Calculated properties

PbGe3O8 (P2/m, monoclinic) / DFT-PBEsol / atomic volume: 11 Å^3/atom
ZrHf2C2 (Immm, orthorhombic) / PET-MAD-S 1.6 (machine-learned potential) / atomic volume: 15 Å^3/atom
Ta2NiAl3 (R-3m, rhombohedral) / r2SCAN+rVV10 / atomic volume: 15 Å^3/atom
La5AgS8 (I-4, tetragonal) / DFT-r2SCAN / atomic volume: 24 Å^3/atom
V6C3N (R3, rhombohedral) / MACE-MPA-0 (machine-learned potential) / atomic volume: 10 Å^3/atom
CsCuCdS2 (Cmme, orthorhombic) / BEEF-vdW / atomic volume: 29 Å^3/atom
tetragonal scheelite bismuth vanadium tetraoxide (I41/a, tetragonal) / r2SCAN+D3(BJ) / atomic volume: 13 Å^3/atom [observed: BiVO4 (Pbcn): volume 13.51 Å³/atom (diffraction)]
NbCoNiAl (F-43m, cubic), at p = 6 GPa / DFT-r2SCAN / atomic volume: 13 Å^3/atom
ordered Hf0.5Ti0.5Au (P4mm, tetragonal), (001) in-plane biaxial strain of -2.25% / DFT-HSE06 / atomic volume: 18 Å^3/atom
TiTaAl4 (Amm2) / SevenNet-l3i5 (machine-learned potential) / atomic volume: 16 Å^3/atom
AlSBr (C2/m, monoclinic) / BEEF-vdW / atomic volume: 30 Å^3/atom
YPd2Al (P63/mmc), at 12 GPa / DFT (LDA) / atomic volume: 16 Å^3/atom